Simulation summary

## trirutile Fe2TeO6
DFT (r2SCAN) results
bulk modulus: 200 GPa

## ThSi in Cmcm, no. 63
r2SCAN+rVV10 results
bulk modulus: 98 GPa

## Y3O4F in R-3m, no. 166
DFT (r2SCAN) results
bulk modulus: 148 GPa

## Tl2Al2W3MoO16 in P3m1, no. 156
r2SCAN+rVV10 results
bulk modulus: 51 GPa

## Th2Bi in I4/mmm, no. 139
r2SCAN+rVV10 results
bulk modulus: 81 GPa

## Ca4ThB10C10 in P4/m, no. 83
DFT (r2SCAN) results
bulk modulus: 158 GPa

## Ag2CdGeS4 in Pc, no. 7
r2SCAN+rVV10 results
bulk modulus: 61 GPa

## AgCrO4 in Pnma, no. 62
r2SCAN+U results
bulk modulus: 41 GPa

## delafossite CuGaO2 in R-3m
DFT (r2SCAN) results
bulk modulus: 175 GPa
experimental value: bulk modulus 202 GPa (delafossite, powder)

## Cs6InGaNb8W8O48 in P1
r2SCAN+U results
bulk modulus: 100 GPa

## NiZn2 in Pnma, no. 62
DFT (r2SCAN) results
bulk modulus: 143 GPa

## Tl2Ba5Mn5(SO4)12 in P1, no. 1
r2SCAN+U results
bulk modulus: 32 GPa

## Li4MoO5 in I4, no. 79
r2SCAN+U results
bulk modulus: 75 GPa

## SnSbSe2S2 in P-3m1, no. 164
r2SCAN+rVV10 results
bulk modulus: 33 GPa

## NaCa3SiS3 in I-43m, no. 217
DFT (r2SCAN) results
bulk modulus: 47 GPa

## Li2PbCd21Se24 in R3, no. 146
r2SCAN+rVV10 results
bulk modulus: 48 GPa